DFT results

1. rhombohedral ordered Hg₀.₅Zn₀.₅S₀.₇₅Te₀.₂₅ (space group R3m), +1% equibiaxial strain in (112̄0), other strain components zero: r²SCAN mean nearest-neighbor separation 2.458 Å, distance from zinc to the closest atom in its first coordination shell 2.325 Å, longest Zn–X distance (X = first-shell neighbor) 2.477 Å
2. tetragonal MnGaGe (space group P4/nmm), +1.2% isotropic strain within the (001) plane: LDA+SOC magnetization M 0.52 μ_B/atom; vs observed: unstrained MnGaGe (P4/nmm): saturation moment per atom = 0.5533 μB (4.2 K, saturation magnetization)